{"formula": "Al2SiO5", "sg": "#63", "observed": "Al2SiO5 (Pnma): band gap = 9.1 eV (single crystal, XPS valence edge plus core-level electron energy loss onset)", "xc": "HSE06@PBE", "calculated band gap [eV]": 7.54}